{"compound": "Co3TeO6", "space_group": "R3", "method": "HSE06 hybrid DFT", "remark": "not the ground state", "largest spin moment on one atom [μB]": 2.599, "measured": "ordered moment = 2.87 μB (for Co, 1.5 K, neutron powder diffraction)"}
{"compound": "BaPbCrNbO6", "space_group": "F-43m", "method": "PBE0", "largest spin moment on one atom [μB]": 2.821}
{"compound": "Mg3Co3MnO8", "space_group": "R-3m", "method": "PBE+U", "largest spin moment on one atom [μB]": 3.130}
{"compound": "ZnNi3O4", "space_group": "R-3m", "system": "+2% biaxial strain in the (0001) plane", "method": "DFT (PBE)", "largest spin moment on one atom [μB]": 1.335}
{"compound": "Ti2CoCu", "space_group": "P4/mmm", "system": "+0.5% biaxial strain in the (100) plane", "method": "DFT-LDA", "remark": "doubtful", "largest spin moment on one atom [μB]": 0.000}
{"compound": "CoO", "space_group": "R-3m", "system": "on the lattice of MnO", "method": "DFT (PBE)", "largest spin moment on one atom [μB]": 2.480, "measured": "unstrained CoO (NaCl type): ordered moment = 3.8 μB (for Co, low temperature, type 2 structure, moment 11.5 deg from [001], neutron diffraction)"}
{"compound": "HfVS3Se", "space_group": "P3m1", "method": "rev-vdW-DF2", "largest spin moment on one atom [μB]": 1.135}
{"compound": "SrTi2ZrO6", "space_group": "P4/mmm", "system": "at 4 GPa", "method": "DFT (PBE)", "remark": "doubtful", "largest spin moment on one atom [μB]": 0.111}
{"compound": "Zr9Mn4P", "space_group": "Cmcm", "method": "DFT (PBE)", "largest spin moment on one atom [μB]": 1.770}
{"compound": "Ca3YCrO6", "space_group": "R-3c", "method": "PBE+U", "largest spin moment on one atom [μB]": 2.870}
{"compound": "Y2Fe3Co5B2", "space_group": "P6/mmm", "method": "DFT (PBE)", "largest spin moment on one atom [μB]": 1.960}
{"compound": "Ca4Cr6WO16", "space_group": "C2", "method": "PBE+U", "largest spin moment on one atom [μB]": 2.870}
{"compound": "Ba2MnAs2O8", "space_group": "C2/m", "method": "PBE+U", "largest spin moment on one atom [μB]": 4.610}
{"compound": "cubic perovskite CaMnO3", "system": "at 2.5 GPa", "method": "LDA+U", "largest spin moment on one atom [μB]": 2.860, "measured": "CaMnO3 (orthorhombic perovskite, Pnma) at ambient pressure: ordered moment = 2.75 μB (for Mn)"}
{"compound": "Sr2NiMoO6", "space_group": "I4/m", "system": "+3% uniaxial strain along [100]", "method": "HSE06 hybrid DFT", "largest spin moment on one atom [μB]": 1.730, "measured": "unstrained Sr2NiMoO6 (I4/m): ordered moment = 1.92 μB (for Ni, 2 K, neutron powder diffraction)"}
{"compound": "Ca2Cr2O5", "space_group": "Pbam", "method": "DFT (PBEsol)", "remark": "not the ground state", "largest spin moment on one atom [μB]": 2.172}